Calculated properties

WSTe in R3m, rhombohedral was studied in rev-vdW-DF2, where its volume equals 21.5 Å³/atom.
Within PBE, ordered Cd0.5Hg0.5O in P4/mmm, tetragonal ([100] axis strained uniaxially by +1.5%) is found to have a volume of 14.3 Å³/atom. Experimentally, unstrained Cd0.5Hg0.5O (C2/m) has a volume of 15.04 Å³/atom (diffraction).
VO in I4/mmm, tetragonal (under 2 GPa pressure) was studied in rSCAN, where its volume equals 9.9 Å³/atom. As measured, VO (Fm-3m) at ambient pressure has a volume of 8.57 Å³/atom (diffraction).
Within PBEsol, SrHg2As2 in P-3m1, trigonal is found to have a volume of 25.5 Å³/atom.
fcc Cu was studied in rSCAN, where its volume equals 11.5 Å³/atom. Experiment gives it a volume of 11.60 Å³/atom (diffraction).
LaAgOSe in I41md, tetragonal (under 4 GPa pressure) was studied in PBEsol, where its volume equals 18.6 Å³/atom.
ZnCdGaAl3O8 in R3m was studied in r2SCAN, where its volume equals 10.2 Å³/atom.
TaW2ReSe8 in Pmm2, orthorhombic ([001] axis strained uniaxially by -0.8%) was studied in PBE+D3(BJ), where its volume equals 19.7 Å³/atom.
Ti in Im-3m, cubic was studied in PBE+D3(BJ)-ATM+SOC, where its volume equals 16.4 Å³/atom. Measurements on it find a volume of 17.68 Å³/atom (298 K, diffraction).
Within r2SCAN, Si2GeO6 in C222, orthorhombic is found to have a volume of 14.5 Å³/atom.
MgY4ScOs2 in R-3m (at 4.5 GPa) was studied in PET-OMat-S (machine-learned potential), where its volume equals 21.3 Å³/atom.
cubic Laves phase LuAl2 in Fd-3m was studied in r2SCAN, where its volume equals 19.1 Å³/atom.
Within PBE, RhCu3 in Cmme (at 6 GPa) is found to have a volume of 12.4 Å³/atom.
V2C in Fd-3m, cubic was studied in PET-OMat-S (machine-learned potential), where its volume equals 11.2 Å³/atom. In the lab, V2C (Pbcn) shows a volume of 10.99 Å³/atom (diffraction).
Within RPBE, PdNiSi2 in P4mm, tetragonal is found to have a volume of 13.4 Å³/atom.
FeAl2F9 in P-3m1, trigonal (+1% biaxial strain parallel to (0001)) was studied in PET-OMat-S (machine-learned potential), where its volume equals 13.1 Å³/atom.
ZrSn2S6 in C2/m was studied in SevenNet-0+D3(BJ) (machine-learned potential), where its volume equals 22.1 Å³/atom.
wurtzite CdSe ([0001] axis strained uniaxially by +3%) was studied in optB88-vdW, where its volume equals 30.0 Å³/atom. In experiments on unstrained CdSe (P63mc), the volume is 28.05 Å³/atom (diffraction).
Within PBE, BiFe2AlO6 in R3 is found to have a volume of 11.3 Å³/atom.
rock-salt MgSe in Fm-3m, cubic was studied in MACE-MPA-0 (machine-learned potential), where its volume equals 20.8 Å³/atom.
anti-CdI2-type Ti2O (under 6 GPa pressure) was studied in PBE, where its volume equals 12.0 Å³/atom.
Ga7AlP8 in P3m1 was studied in PET-OMat-S (machine-learned potential), where its volume equals 20.9 Å³/atom.
Pd2In3 in C2/m (at 0.5 GPa) was studied in vdW-DF-C09, where its volume equals 19.4 Å³/atom.
Within PBEsol, YAlO3 in R-3c (+1.5% biaxial strain in the (0001) plane) is found to have a volume of 10.3 Å³/atom. Experiment gives unstrained YAlO3 (P63/mmc) a volume of 12.34 Å³/atom (diffraction).